Simulation summary

## HfNZr₄(110) (P1̄), 7.4-Å-thick slab
hybrid DFT (HSE06) results
theoretical VBM–CBM gap: 0.0 eV

## AlNiPt (Pnma)
EAM (force field) results
cell volume per atom: 14 Å³/atom

## D019 SnTi₃, Ag_Sn, 25% Ag doping
r2SCAN+D3(BJ) results
remark: doubtful: the average over energy may be far from the value at the Fermi level itself, and can even change the other way
electronic DOS in a window of about ±0.4 eV centered on the Fermi energy: 1.058 states/eV per atom

## tricobalt boride (Pnma)
r2SCAN+rVV10 results
electronic DOS in a window of about ±0.4 eV centered on the Fermi energy: 0.817 states/eV per atom
spin polarization near E_F: -64.24 %
largest atomic spin magnetic moment: 1.549 Bohr magnetons
measured: ordered moment = 1.116 μB (for Co, saturation magnetization)

## zinc (R3̄m)
AM05 results
electronic DOS in a window of about ±0.4 eV centered on the Fermi energy: 0.263 states/eV per atom

## ordered Ba₀.₅Sr₁.₅Cu (C2/m), Au_Cu (site 2 of 2), substitution level 1/12
hybrid DFT (HSE06) results
electronic DOS in a window of about ±0.4 eV centered on the Fermi energy: 0.720 states/eV per atom

## Ni₃Si₄(112̄0) (R3̄m), 7.2-Å-thick slab
DFT (r2SCAN) results
surface formation energy: 1.8 J/m^2

## CuNb₂Ni₉ (P4/mmm), vanadium dopant on a Nb site, substitution level 1/8
DFT (r2SCAN) results
electronic DOS in a window of about ±0.4 eV centered on the Fermi energy: 0.704 states/eV per atom

## CrN₃U₂ (Immm)
MACE-MPA-0 (machine-learned potential) results
cell volume per atom: 12 Å³/atom

## CsNbTe₄Tl₂(100) (I4̄2m), 20.5-Å-thick slab
hybrid DFT (HSE06) results
E_vac − E_VBM: 5.5 eV

## Ta₅W(101) (P4/mmm), 12.4-Å-thick slab
DFT (r2SCAN) results
surface formation energy: 3.0 J/m^2

## Cu₂Nb(112̄0) (P6/mmm), 10.6-Å-thick slab
HISS results
remark: doubtful
workfunction: 4.7 eV

## GeSiW (P3₂12)
SCAN results
E_form: 0.0 eV/atom

## AuPd₇ (Fm3̄m)
DFT-LDA results
electronic DOS in a window of about ±0.4 eV centered on the Fermi energy: 1.580 states/eV per atom

## ZrTiSn (P-62m)
DFT-LDA results
remark: doubtful: it includes the strain energy of another functional's geometry
E_form: -0.5 eV/atom

## AsBiRu (P2₁/c)
DFT-LDA results
remark: doubtful: it includes the strain energy of another functional's geometry
E_form: -0.1 eV/atom

## ordered Mg₀.₂Zn₀.₈Sc(101) (P4/mmm), 9.7-Å-thick slab
vdW-DF-cx results
electronic DOS in a window of about ±0.2 eV centered on the Fermi energy: 1.241 states/eV per atom

## BiNbO4 (I41/a), (101) surface, 9.6 Å film
hybrid DFT (HSE06) results
surface formation energy: 0.4 J/m^2

## AsLaSeSr (R3m)
DFT (r2SCAN) results
unit-cell edge length a: 4.420 Å
length of lattice vector c: 21.71 Å

## MoNbSe₂Te₂ (P6̄m2), Ta_Nb, substitution level 1/4
DFT (r2SCAN) results
remark: doubtful: the cells may differ in a second way, such as a distortion that only some of them made, so their differences needn't come from the stated change
electronic DOS in a window of about ±0.4 eV centered on the Fermi energy: 0.557 states/eV per atom

## melilite-type Ba₂CuGe₂O₇, P_O (next to 2 Ge), substitution level 1/28
hybrid DFT (HSE06) results
remark: doubtful
theoretical maximum gap around the Fermi energy: 2.124 eV

## Fe₂InNb(110) (Fm3̄m), 6.4-Å-thick slab
HISS results
remark: doubtful: this k-mesh is coarse for a metal
workfunction: 4.8 eV

## Ga₄Mn₅V (P4/mmm)
WC results
remark: doubtful: it includes the strain energy of another functional's geometry
E_form: -0.1 eV/atom

## CaPtAs (P-6m2), (11-20) surface, 8.4 Å film
DFT (PBEsol) results
workfunction: 4.1 eV